Calculated properties

With r²SCAN+rVV10, we obtain for Mg3SbAs in P21/m a calculated smallest direct band-gap energy E_g,dir of 1.20 eV. Calculations on Fe5InO9 in P321 with DFT-r2SCAN yield a formation enthalpy of -1.67 eV atom⁻¹. With DFT-r2SCAN, we obtain for CdTi2O5 in Cmcm a G-modulus of 52 GPa and a Young modulus of 142 GPa. Calculations on WPdP8 in P-31c with DFT-r2SCAN yield a G-modulus of 110 GPa and a Young modulus of 266 GPa. Calculations on TiGe2O6 in Pmn21 with DFT-r2SCAN yield a net magnetic moment μ of 0.00 μB/atom. With DFT-HSE06, we obtain for CsLiCl2 in P4/nmm a calculated smallest direct band-gap energy E_g,dir of 6.86 eV. With r²SCAN+U, we obtain for NaCo2O4 in C2/m a formation enthalpy of -1.32 eV atom⁻¹. Calculations on LuThBi in P4/nmm with r²SCAN+rVV10 yield a formation enthalpy of -0.54 eV atom⁻¹. With PBEsol+DMFT at 600 K, we obtain for CaFe2O4 in Cmcm a share of the density of states projected onto magnetic ions at the poorer edge of that gap of 41 %. With r²SCAN+rVV10, we obtain for wurtzite-derived BeCN2 a calculated smallest direct band-gap energy E_g,dir of 6.16 eV. With r²SCAN+U, we obtain for Pb2FeIF6 in P321 a maximum local moment m_max of 3.75 Bohr magnetons, a saturation magnetisation μ_0M_s of 0.00 T and an energy of the lowest non-ferromagnetic order relative to the ferromagnetic state of -115 meV per magnetic atom. Calculations on half-Heusler LiMgAs with HSEsol yield a formation enthalpy of -0.86 eV atom⁻¹. With r²SCAN+U, we obtain for Gd3CrO6 in R-3 a density of 7.35 g/cm³ and a formation energy with respect to competing phases of 43 meV/atom. Calculations on Ba6PtI10 in P-1 with r²SCAN+rVV10 yield a formation enthalpy of -1.81 eV atom⁻¹. Calculations on CePt5Sb in R-3m with DFT-r2SCAN yield a density of 15.84 g/cm³, a formation energy with respect to competing phases of 27 meV/atom, an atomization energy per atom of 5.73 eV atom⁻¹ and a DOS at the Fermi level of 0.54 per eV per atom. Calculations on Mo2O5 in C2/c with r²SCAN+U yield a calculated smallest direct band-gap energy E_g,dir of 1.39 eV. With DFT-PBE, we obtain for Gd6C2O5 in C2/m a formation enthalpy of -2.30 eV atom⁻¹. With DFT-HSE06, we obtain for Rb3AlSb2 in Ibam a calculated energy band gap of 1.22 eV. With optB86b-vdW, we obtain for Cs2SrCaBr6 in C2/m a net magnetic moment μ of 0.00 μB/atom. With r²SCAN+U, we obtain for AcFeO3 in Pm-3m a B_0 of 184 GPa. With DFT-PBE, we obtain for Li2SiF6 in P42/mnm a formation enthalpy of -3.11 eV atom⁻¹. Experimentally, Li2SiF6 (P321) has a formation enthalpy of -2880 kJ/mol (298.15 K). Calculations on Na2RuO4 in P-62m with DFT-r2SCAN yield a maximum local moment m_max of 0.81 Bohr magnetons, a saturation magnetisation μ_0M_s of 0.00 T and an energy of the lowest non-ferromagnetic order relative to the ferromagnetic state of -105 meV per magnetic atom. With r²SCANh, we obtain for KLi2NbO4 in I-42m a net magnetic moment μ of 0.00 μB/atom. Calculations on ZnIn2S4 in I-42d with DFT-PBE yield a formation enthalpy of -0.59 eV atom⁻¹. Calculations on LiVMoO6 in P2 with r²SCAN+U yield a formation enthalpy of -2.13 eV atom⁻¹. With DFT-r2SCAN, we obtain for LiRu4ZnP4 in P4/mmm a net magnetic moment μ of 0.00 μB/atom. With DFT-PBE, we obtain for SmPdTl in P-62m a cell volume per atom of 23.5 Å^3/atom. In the lab, it shows a volume of 22.42 Å³/atom (diffraction). Calculations on KTaS3 in P63mc with DFT-r2SCAN yield a density of 4.08 g/cm³, a formation energy with respect to competing phases of 32 meV/atom and an atomization energy per atom of 4.81 eV atom⁻¹. Calculations on Y2MgCu2 in P4/mbm with DFT-r2SCAN yield a B_0 of 65 GPa. Calculations on K6CaSi8 in Pa-3 with DFT-r2SCAN yield a cell volume per atom of 35.8 Å^3/atom. With DFT-HSE06, we obtain for Tl2PbF6 in P-3m1 a calculated smallest direct band-gap energy E_g,dir of 4.41 eV, a density of 7.23 g/cm³ and a formation energy with respect to competing phases of 95 meV/atom. Calculations on ScGe in Pm-3m with DFT-PBE yield a net magnetic moment μ of 0.00 μB/atom.